LiB2N2I (Imm2) | rev-vdW-DF2 | volume: 18.3 Å³ per atom
CsWF7 (Pa-3) | DFT (r2SCAN) | volume: 16.7 Å³ per atom
TlZnF3 (Pm-3m) | DFT (r2SCAN) | volume: 14.0 Å³ per atom
CsBaBi6 (R-3m) | DFT (r2SCAN) | volume: 39.7 Å³ per atom
CdGeS3 (I-42d) | DFT (r2SCAN) | volume: 24.7 Å³ per atom
CsLaHg4 (P6/mmm) | DFT (r2SCAN) | volume: 33.4 Å³ per atom
YAuGa (Pnma) | DFT-PBE | volume: 20.9 Å³ per atom
Mg6CuHg4 (Ibam) | DFT (r2SCAN) | volume: 20.6 Å³ per atom
KRh2As2 (I4/mmm) | DFT (r2SCAN) | volume: 21.4 Å³ per atom
cubic Laves phase HfZn2 | DFT (r2SCAN) | volume: 16.1 Å³ per atom [expt.: volume = 16.34 Å³/atom (diffraction)]
NiCuZn (P4mm) | DFT (r2SCAN) | volume: 11.6 Å³ per atom
Cs2NiP2 (Cmcm) | r²SCAN+rVV10 | volume: 29.1 Å³ per atom
PdAgCd2 (Fm-3m) | DFT (r2SCAN) | volume: 17.8 Å³ per atom
BiPdTe3 (R3m) | DFT-PBE | volume: 28.8 Å³ per atom
As2TeI (R-3m) | rev-vdW-DF2 | volume: 28.9 Å³ per atom
BiHf4Te3 (P-6m2) | rev-vdW-DF2 | volume: 23.8 Å³ per atom
OsSbS (P21/c) | DFT (r2SCAN) | volume: 18.7 Å³ per atom
Cs2Li3MgAs2 (P3m1) | DFT (r2SCAN) | volume: 31.6 Å³ per atom
Sr4Nb3O9 (Immm) | r²SCAN+rVV10 | volume: 14.4 Å³ per atom
Pd3TlPbS2 (R-3m) | DFT (r2SCAN) | volume: 20.5 Å³ per atom
Ca4GeO6 (R-3c) | DFT (r2SCAN) | volume: 12.4 Å³ per atom
ordered W0.5Mo0.5O3 (P4mm) | r²SCAN+D4 | volume: 13.9 Å³ per atom
ScHfCuZn (P4mm) | DFT-PBEsol | volume: 17.0 Å³ per atom
Li2SeCl6 (P312) | r²SCAN+rVV10 | volume: 21.1 Å³ per atom